Experiment gives PbFCl (P4/nmm) a volume of 20.40 Å³/atom (diffraction). With PBEsol, we obtain for matlockite (PbFCl) in P4/nmm an atomic volume of 19.8 Å3/atom.

When ZrAl3 (I4/mmm) at ambient pressure is measured, the volume is 17.28 Å³/atom (diffraction). With PET-OMat-S (machine-learned potential), we obtain for D023 ZrAl3 in I4/mmm (at 15 GPa) an atomic volume of 15.5 Å3/atom.

Calculations on GaB2As3 in Imm2 with r2SCAN yield an atomic volume of 16.4 Å3/atom.

Calculations on ordered Sn0.5Si0.5O2 in R-3m (external pressure of 8 GPa) with SevenNet-0 (machine-learned potential) yield an atomic volume of 21.3 Å3/atom.

Calculations on cadmium mercury sulfide (CdHg2S3) in P3m1 with Stillinger-Weber (force field) yield an atomic volume of 25.0 Å3/atom.

Calculations on potassium nickel gold silicide (K4Ni6AuSi2) in R-3m with PBE yield an atomic volume of 19.8 Å3/atom.

With PBE+D3(BJ), we obtain for AlB5P6 in Amm2 an atomic volume of 16.3 Å3/atom.

With TPSS, we obtain for lutetium gallium oxide (LuGaO3) in P63/mmc (remark: doubtful) an atomic volume of 12.0 Å3/atom.

In experiments on CuGaCl4 (P-42c), the volume is 24.90 Å³/atom (288 K, diffraction). Calculations on CuGaCl4 in C2/m with MACE-MPA-0+D3(BJ) (machine-learned potential) yield an atomic volume of 22.4 Å3/atom.

With PBEsol, we obtain for Li4CaCdGe2 in R-3m an atomic volume of 17.2 Å3/atom.

Calculations on scandium gallium oxide (ScGa3O6) in Cm (ε_biax = +1% in the (001) plane) with PET-OMAD-S (machine-learned potential) yield an atomic volume of 10.7 Å3/atom.

Calculations on RbInZr2O6 in I-42m (at 4 GPa) with MACE-MPA-0+D3(BJ) (machine-learned potential) yield an atomic volume of 13.4 Å3/atom.

With r²SCAN+rVV10, we obtain for Ni4GeSi in P-6m2 an atomic volume of 11.0 Å3/atom.

In the lab, unstrained NiTa2 (I4/mcm) shows a volume of 15.55 Å³/atom (diffraction). Calculations on NiTa2 intermetallic in Fm-3m (uniaxial [001] strain of -1.6%) with EAM (force field) yield an atomic volume of 16.7 Å3/atom.

Calculations on NbRuCuAl intermetallic in Pmmm with MACE-MPA-0 (machine-learned potential) (remark: doubtful: it relaxed to a cell whose proportions differ from the given one's by over 8%) yield an atomic volume of 14.6 Å3/atom.

With LAK, we obtain for titanium molybdenum nitride (TiMo3N4) in P-3m1 an atomic volume of 10.2 Å3/atom.

With PBE+D3(BJ), we obtain for AlGa2P2N in P3m1 (ε_biax = -0.5% in the (11-20) plane) an atomic volume of 17.3 Å3/atom.

Experimentally, unstrained SnSe (Fm-3m) has a volume of 27.27 Å³/atom (diffraction). Calculations on NaCl-type SnSe (uniaxial [001] strain of -0.75%) with r2SCAN yield an atomic volume of 27.0 Å3/atom.

In experiments on Cr2MgO4 (Fd-3m), the volume is 10.33 Å³/atom (diffraction). Calculations on spinel Cr2MgO4 with MACE-MPA-0 (machine-learned potential) (remark: not the ground state) yield an atomic volume of 10.9 Å3/atom.

With PET-MAD-S 1.6 (machine-learned potential), we obtain for titanium zirconium molybdenum carbide (Ti2ZrMoC4) in C2/m (ε_biax = -1% in the (001) plane) an atomic volume of 10.7 Å3/atom.

With SevenNet-0 (machine-learned potential), we obtain for Co2Pt2PdNi intermetallic in C2/m (external pressure of 1.5 GPa) an atomic volume of 13.4 Å3/atom.

With PBEsol, we obtain for actinium hydride (AcH2) in Fm-3m an atomic volume of 16.6 Å3/atom.

With PBE, we obtain for FeCoB2 in Pmn21 an atomic volume of 7.9 Å3/atom.

Calculations on calcium aluminum zirconium oxide (CaAl2ZrO6) in R32 with PBEsol yield an atomic volume of 9.8 Å3/atom.

Calculations on zinc scandium lead oxide (ZnSc2PbO6) in P-6m2 with SevenNet-l3i5 (machine-learned potential) yield an atomic volume of 13.0 Å3/atom.

Calculations on cobalt nickel silicide (CoNiSi4) in P4/mmm (uniaxial [100] strain of -0.8%) with PBEsol yield an atomic volume of 12.6 Å3/atom.

In experiments on unstrained MgS (Fm-3m), the volume is 17.61 Å³/atom (diffraction). Calculations on magnesium sulfide (MgS) in P63mc (ε_biax = +2% in the (0001) plane) with LDA yield an atomic volume of 22.8 Å3/atom.

With PBEsol, we obtain for iridium gold germanide (IrAuGe2) in Pmn21 an atomic volume of 16.6 Å3/atom.

With SevenNet-0 (machine-learned potential), we obtain for ordered Ga0.75Al0.25P in Cm an atomic volume of 20.9 Å3/atom.

With LDA, we obtain for CuAlTe2 in P3m1 (-0.5% biaxial strain in the (0001) plane) an atomic volume of 25.9 Å3/atom.

Calculations on Ti3WIrCu5 intermetallic in Amm2 (external pressure of 6 GPa) with PBEsol yield an atomic volume of 13.0 Å3/atom.

With PET-MAD-S 1.6 (machine-learned potential), we obtain for Sn3SeTe2 in C2/m (-0.8% uniaxial strain along [010]) an atomic volume of 30.7 Å3/atom.